First-principles data

Cu₂SnTe₃ (copper tin telluride) in Imm2, cell edges ordered a < c < b
functional: DFT-r2SCAN
remark: without dispersion, so weakly bound layers or chains may lie too far apart
a: 4.362 Å
cell length b: 12.983 Å
lattice parameter c: 6.080 Å
measured: a = 4.274, b = 12.833 Å (powder XRD, on the paper's own axes)

wurtzite Al₀.₆₇Sc₀.₃₃N doped with 16.7% La on the cation sites, (0001) film, +2% epitaxial strain, one Al₂₄Sc₁₆La₈N₄₈ SQS supercell
functional: DFT-r2SCAN
remark: not checked against measurements
lattice constant a: 3.491 Å
lattice constant c: 5.054 Å

Si-doped polar orthorhombic (Pca2_1) HfO₂ with Si on 6.25% of the cation sites and uncompensated vacancies on 3.12% of the O sites, zero stress, one Hf₃₀Si₂O₆₂ special quasirandom structure (SQS)
functional: DFT-r2SCAN
remark: not checked against measurements
lattice constant a: 5.252 Å
b-axis lattice constant: 4.993 Å
lattice constant c: 4.999 Å

ScNiB₄ (scandium nickel boride) in Pbam, unit cell chosen so that c < a < b
functional: DFT-r2SCAN
a: 5.775 Å
cell length b: 11.200 Å
lattice parameter c: 3.236 Å
measured: a = 5.785, b = 11.208, c = 3.274 Å (diffraction, on the paper's own axes)

Nd-substituted GaN in the layered hexagonal phase, kept flat, with Nd at 33.3% cation-site occupancy, zero stress, one Ga₃₂Nd₁₆N₄₈ special quasirandom structure (SQS)
functional: DFT (LDA)
remark: not checked against measurements
lattice constant a: 3.548 Å
lattice constant c: 5.005 Å

Hf₀.₅Zr₀.₅O₂ in the polar orthorhombic phase (space group Pca2_1, No. 29) with uncompensated V_O on 1.56% of O sites, (111) film, 0% epitaxial strain, one Hf₁₆Zr₁₆O₆₃ SQS supercell
functional: DFT-PBEsol
remark: not checked against measurements
lattice constant a: 5.240 Å
b-axis lattice constant: 5.037 Å
lattice constant c: 5.048 Å

intermetallic PdBi in P6₃/mmc
functional: RPBE
a: 4.3555 Å
lattice parameter c: 5.8257 Å
measured: a = 4.23, c = 5.69 Å (sobolevskite)

intermetallic Ru₂Al₃ in I4/mmm, Os₂Al₃-type
functional: DFT-r2SCAN
a: 3.076 Å
lattice parameter c: 14.265 Å

wurtzite AlN with Mg on 8.33% of the cation sites and Hf on 8.33% of the cation sites, (0001) film at +1% biaxial strain, one quasi-random Al40Mg4Hf4N48 cell
functional: r2SCAN+rVV10
remark: not checked against measurements
lattice constant a: 3.203 Å
lattice constant c: 4.959 Å

RP-phase Ba₃Ti₂O₇, (001) film at +2% biaxial strain, space group Fmm2, the ideal Ruddlesden-Popper cell's axes a ≤ b
functional: r2SCAN+rVV10
remark: not checked against measurements
a: 4.090 Å
b-axis length: 4.090 Å
lattice parameter c: 20.897 Å
unit-cell volume per formula unit (V/Z): 174.81 Å³
average bond angle at anions shared by neighboring octahedra: 172.7 degrees

layered hexagonal (held flat) GaN with Nd on 4.17% of the cation sites, stress-free, one quasi-random Ga46Nd2N48 cell
functional: r2SCAN+rVV10
remark: not checked against measurements
lattice constant a: 3.337 Å
lattice constant c: 4.739 Å

zinc blende ZnO with Sr on 8.33% of the cation sites, stress-free, one quasi-random Zn44Sr4O48 cell
functional: DFT (LDA)
remark: not checked against measurements
lattice constant a: 4.556 Å

Pca2₁ Hf₀.₅Zr₀.₅O₂ with La on 3.12% and Ta on 3.12% of the cation sites, zero stress, one Hf₁₅Zr₁₅LaTaO₆₄ special quasirandom structure (SQS)
functional: DFT (LDA)
remark: not checked against measurements
lattice constant a: 5.208 Å
b-axis lattice constant: 5.015 Å
lattice constant c: 5.031 Å

TiN (titanium nitride) in Fm3̄m, under a sustained equitriaxial tensile stress of 2 GPa
functional: DFT-PBEsol
a: 4.213 Å
measured: TiN (Fm-3m) at ambient pressure: a = 4.24 Å

Eu-substituted polar orthorhombic HfO₂ with Eu on 6.25% of cation sites and 1.56% of the O sites vacant to compensate it, zero stress, one Hf₃₀Eu₂O₆₃ special quasirandom structure (SQS)
functional: DFT-PBEsol
remark: not checked against measurements
lattice constant a: 5.249 Å
b-axis lattice constant: 5.037 Å
lattice constant c: 5.076 Å

Co-substituted polar orthorhombic ZrO₂ with Co on 3.12% of cation sites and 1.56% of the O sites vacant to compensate it, zero stress, one Zr₃₁CoO₆₃ special quasirandom structure (SQS)
functional: DFT (LDA)
remark: not checked against measurements
lattice constant a: 5.204 Å
b-axis lattice constant: 5.012 Å
lattice constant c: 5.039 Å